Calculated properties

CdGeAs$_2$ (P$\bar{4}$m2) by PBEsol => bulk modulus 59 GPa [measured: CdGeAs2 (I-42d): bulk modulus 69.7 GPa]
Al$_2$CdTe$_2$Se$_2$ (C2) by r²SCAN => lowest optical phonon at the zone centre (negative if imaginary) 53.73 cm⁻¹
HfPtO4 (I41md) by HSE06 => calculated smallest direct gap 2.803 eV
Al$_4$ZnCu (I4$_1$/amd) by r²SCAN+rVV10 => density of states within about 0.4 eV of the Fermi level 0.236 states/eV per atom
PbSnO$_3$ (R3) by PBEsol => highest zone-centre vibration of the computed cell 588.0 cm⁻¹
WSe$_3$ (Im$\bar{3}$), -3% biaxial strain in (001), no Poisson relaxation by r²SCAN (remark: without LO-TO splitting) => highest zone-center phonon frequency 296 cm⁻¹
rhombohedral NbKO$_3$, ε_[11$\bar{2}$0] = +4.5%, uniaxial by HSE06 => calculated band gap 3.72 eV
γ′-Ni3Al (Pm-3m) by OFR2 => density of states within about 0.2 eV of the Fermi level 0.709 states/eV per atom, mean Fermi velocity 2.723 10⁵ m/s, spin polarisation near the Fermi level -55.40 %, largest spin moment on one atom 0.286 μB [measured: ordered moment 0.075 μB (cubic Cu3Au type (L1_2), for Ni, magnetisation)]
Ru$_3$Nb$_2$Mg (P4/mmm) by HSE06 => bulk modulus 186 GPa
CdSnSiO5 (C2/c), -1.6% uniaxial strain along [001] by r²SCAN+SOC => calculated smallest direct gap 3.196 eV
Zn$_2$InMgCa (F222) by LDA => density of states within about 0.4 eV of the Fermi level 0.464 states/eV per atom, energy of mixing from CaMg2Zn2 and CaIn2Zn2 in the I4/mmm structure -41.00 meV/atom
CdHg5S2Te4 (P3m1) by r²SCAN => formation energy -0.23 eV per atom
ordered InAs$_{0.8}$Sb$_{0.2}$ (R3m) by PBEsol => volume 29.4 Å³ per atom
Y2C3N6 (C2/m) by SG4 => calculated band gap 2.42 eV
ordered SrPb$_2$Te$_{2.5}$S$_{0.5}$ (C2/m), lattice parameters set to Sr$_2$Sn$_4$Te$_5$S values by HSE06 (remark: without LO-TO splitting) => highest zone-center phonon frequency 210 cm⁻¹
WVC2 (R-3m) by PBEsol => density of states within about 0.2 eV of the Fermi level 0.517 states/eV per atom, mean Fermi velocity 5.751 10⁵ m/s, Drude plasma energy (mean over directions) 7.340 eV, Drude plasma energy (in the basal plane) 7.393 eV, Drude plasma energy (along c) 7.234 eV, resistivity times mean free path, ρλ (mean over directions) 5.778 10⁻¹⁶ Ω m²
CuLuO$_2$ (P6$_3$/mmc), biaxially strained by -1.5% in the (10$\bar{1}$0) plane by r²SCAN+D3(BJ)-ATM => volume 14.1 Å³ per atom
ordered Ta$_{0.5}$Nb$_{0.5}$W$_{0.5}$Mo$_{0.5}$ (P4mm) by PBEsol => elastic Debye temperature 326.1 K
Cu2VTe3S (Cm) by SCAN+rVV10 => volume 25.3 Å³ per atom
Pd$_2$Te (P6$_3$/mmc) by MACE-MPA-0 (machine-learned potential) (remark: without LO-TO splitting) => highest zone-center phonon frequency 176 cm⁻¹
Lu$_2$O$_3$ (Pnma) by PBEsol => lowest optical phonon at the zone centre (negative if imaginary) 57.17 cm⁻¹, mean electronic relative permittivity 5.000, long-wavelength refractive index (mean over directions) 2.236 [measured: Lu2O3 (C, Ia-3): refractive index 1.927 (at 589 nm); Lu2O3 (Ia-3): electronic permittivity 4]
chalcopyrite-type ZnSiP$_2$, ε_[100] = +1.6%, uniaxial by r²SCAN => mean lattice thermal conductivity at 300 K 24.71 W/(m K), lattice thermal conductivity across the c axis at 300 K 24.03 W/(m K), lattice thermal conductivity along the c axis at 300 K 26.07 W/(m K), mean lattice thermal conductivity at 300 K with a single isotope of each element 25.61 W/(m K)
ordered SrTe$_{0.2}$Se$_{0.8}$ (I4/mmm), under 1 GPa by PBEsol => volume 30.4 Å³ per atom
ordered GaP$_{0.875}$As$_{0.125}$ (R3m) by r²SCAN+D4 => calculated band gap 1.62 eV